When GaFe3 (Fm-3m) is measured, the ordered moment is 1.7 μB (for Fe). We ran r2SCAN+SOC on L12 GaFe3 and found that its density of states N(E) averaged over approximately E_F ± 0.4 eV is 0.462 states/eV per atom, its maximum local spin moment is 2.553 μ_B and its maximum absolute m_orb over all atomic sites is 0.048 μ_B.